{"formula": "tetragonal CuMg₂", "sg": "P4/mmm, #123", "xc": "WC", "enthalpy of formation [eV/atom]": 0.03, "experimental value": "CuMg2 (Fddd): formation enthalpy -0.0995 eV/atom (298 K)"}
{"formula": "triclinic In₃Lu₃S₄Se₂", "sg": "P1, #1", "xc": "DFT (PBEsol)", "enthalpy of formation [eV/atom]": -1.33}
{"formula": "trigonal AgIn₂NiPd₂", "sg": "P3m1, #156", "xc": "RPA@r2SCAN", "remark": "doubtful: it includes the strain energy of another functional's geometry", "enthalpy of formation [eV/atom]": -0.35}
{"formula": "tetragonal Ba₂CoNPt", "sg": "P4/mmm, #123", "xc": "DFT (PBEsol)", "remark": "not the ground state; doubtful", "enthalpy of formation [eV/atom]": -0.52}
{"formula": "tetragonal Al₂MnNi", "sg": "P4/mmm, #123", "xc": "HSE06 hybrid DFT", "remark": "doubtful", "enthalpy of formation [eV/atom]": -0.44}
{"formula": "orthorhombic HfNi₅", "sg": "Cmmm, #65", "xc": "r2SCAN+rVV10", "remark": "doubtful: it includes the strain energy of another functional's geometry", "enthalpy of formation [eV/atom]": -0.25}
{"formula": "rhombohedral PbS₄Te₂Zn₅", "sg": "R3, #146", "xc": "DFT (PBEsol)", "enthalpy of formation [eV/atom]": -0.57}
{"formula": "Zr4CuAl", "sg": "P4/mmm", "xc": "optB88-vdW", "remark": "doubtful: it includes the strain energy of another functional's geometry", "enthalpy of formation [eV/atom]": -0.21}
{"formula": "tetragonal Au₂IrPd₄Pt", "sg": "I4/mmm, #139", "xc": "PET-OMat-S (machine-learned potential)", "enthalpy of formation [eV/atom]": 0.01}
{"formula": "tetragonal AsPt₅Sc", "sg": "P4/mmm, #123", "xc": "SCAN+rVV10", "enthalpy of formation [eV/atom]": -0.90}
{"formula": "trigonal Bi₂Se₅Tl₂", "sg": "P3̄m1, #164", "xc": "DFT-LDA", "remark": "doubtful: it includes the strain energy of another functional's geometry", "enthalpy of formation [eV/atom]": -0.29}
{"formula": "tetragonal Au₂Ni₅Sb", "sg": "I4/mmm, #139", "xc": "LAK", "remark": "doubtful: it includes the strain energy of another functional's geometry", "enthalpy of formation [eV/atom]": 0.11}
{"formula": "anti-La2O3-type magnesium nitride", "xc": "PET-OMat-S (machine-learned potential)", "enthalpy of formation [eV/atom]": -0.67, "experimental value": "Mg3N2 (Ia-3): formation enthalpy -110.7 kcal/mol, or -0.9601 eV/atom (from heat of explosion of lead azide-metal powder mixtures, explosion calorimetry)"}
{"formula": "orthorhombic CuIn₃Sb₃", "sg": "Fmm2, #42", "xc": "vdW-DF-cx", "remark": "doubtful: it includes the strain energy of another functional's geometry", "enthalpy of formation [eV/atom]": 0.17}
{"formula": "cubic GaLiPtZr", "sg": "F4̄3m, #216", "xc": "RPA@r2SCAN", "enthalpy of formation [eV/atom]": -0.88}
{"formula": "orthorhombic AlPd₅", "sg": "Cmmm, #65", "xc": "MS-B86bl", "remark": "doubtful: it includes the strain energy of another functional's geometry", "enthalpy of formation [eV/atom]": -0.48}
{"formula": "tetragonal BaBr₂O₂Sn", "sg": "P4mm, #99", "xc": "rev-vdW-DF2", "enthalpy of formation [eV/atom]": -1.75}
{"formula": "antiferroelectric potassium cyanide", "xc": "vdW-DF3-opt1", "enthalpy of formation [eV/atom]": -0.36, "experimental value": "KCN (Fm-3m): formation enthalpy -113 kJ/mol, or -0.3904 eV/atom (298 K)"}
{"formula": "cubic Ir₄MgY", "sg": "F4̄3m, #216", "xc": "DFT (PBEsol)", "enthalpy of formation [eV/atom]": -0.50}
{"formula": "1T-PdS2", "sg": "P-3m1", "xc": "RPA@r2SCAN", "enthalpy of formation [eV/atom]": -0.28, "experimental value": "PdS2 (Pbca): formation enthalpy -78 kJ/mol (give or take 0.044, at 298 K)"}
{"formula": "tetragonal CdCs₂O₄Ti", "sg": "I4̄, #82", "xc": "MACE-MPA-0 (machine-learned potential)", "enthalpy of formation [eV/atom]": -2.16}
{"formula": "tetragonal Co₂MoNi", "sg": "I4/mmm, #139", "xc": "MACE-MPA-0 (machine-learned potential)", "enthalpy of formation [eV/atom]": -0.02}
{"formula": "monoclinic Au₈Pd₃", "sg": "C2/m, #12", "xc": "DFT-LDA", "remark": "doubtful: it includes the strain energy of another functional's geometry", "enthalpy of formation [eV/atom]": -0.04}
{"formula": "monoclinic Al₄Ca₂LaSi₄Y", "sg": "C2/m, #12", "xc": "MACE-MPA-0 (machine-learned potential)", "enthalpy of formation [eV/atom]": -0.49}
{"formula": "CaZn2S3", "sg": "C2/m", "xc": "PET-OMat-S (machine-learned potential)", "enthalpy of formation [eV/atom]": -1.01}
{"formula": "orthorhombic Mo₃Se₆Te₂Ti", "sg": "Imm2, #44", "xc": "r2SCAN+D3(BJ)", "enthalpy of formation [eV/atom]": -0.70}
{"formula": "orthorhombic Al₄GaLa₂Si", "sg": "Amm2, #38", "xc": "LAK", "remark": "doubtful: it includes the strain energy of another functional's geometry", "enthalpy of formation [eV/atom]": -0.50}
{"formula": "tetragonal RuSe₄Sr₂", "sg": "I4/mmm, #139", "xc": "r2SCAN meta-GGA", "enthalpy of formation [eV/atom]": -1.17}
{"formula": "orthorhombic CdHg₄SSe₃Te", "sg": "C222₁, #20", "xc": "DFT (PBEsol)", "remark": "doubtful: it includes the strain energy of another functional's geometry", "enthalpy of formation [eV/atom]": -0.24}
{"formula": "triclinic As₃Fe₂P₅Si₈", "sg": "P1, #1", "case": "P1 site ordering, fraction of unlike pairs = 42%", "xc": "r2SCAN meta-GGA", "enthalpy of formation [eV/atom]": -0.19}
{"formula": "monoclinic As₃CaW", "sg": "C2/m, #12", "xc": "r2SCAN meta-GGA", "enthalpy of formation [eV/atom]": -0.21}
{"formula": "tetragonal Re₃Ta₅", "sg": "P4/mmm, #123", "xc": "HSE06 hybrid DFT", "enthalpy of formation [eV/atom]": -0.53}